Computed values

formula  symmetry  case  theory  remark  magnetization M [Bohr magnetons per atom]  expt.
Sr2Fe3O3S2  Pbam  -  HSE  -  1.20  -
VFe2C  Pna2_1, #33  ε_[100] = -2.25%, uniaxial  BEEF-vdW  -  0.41  -
Ba2MgRhO6  Fm-3m  -  r²SCAN  not the ground state  0.30  -
CaMnSb2  P4/nmm, #129  under biaxial strain of +3% in the (001) plane, other dimensions fixed  TASK  -  0.00  -
MnFeSi4  P4/mmm  -  WC  -  0.06  -
GdAsO4  I41/a  -  r2SCANh  -  1.17  -
Fe3Ir2PdNi6  Pmm2  on the lattice of Fe3Co2PdNi6  HSE12s  doubtful: it relaxed to a cell whose proportions differ from the given one's by over 8%  1.52  -
LiMgPdSn-type CrFeCoGe  -  -  PBEsol+SOC  -  0.75  saturation moment per atom = 0.75 μB (polycrystal, 5 K, M(H) in a PPMS)
RaCrS2  P4/nmm, #129  biaxially strained by +4.5% in the (001) plane  HSE  -  1.00  -
Eu2CN2O2  P-3m1, #164  -  TM  -  1.71  -
CaSc2FeSe6  R-3, #148  -  SCAN  -  0.44  -
LuCu2O4  I41/a  +1% uniaxial strain along [001]  GGA-PBEsol  -  0.12  -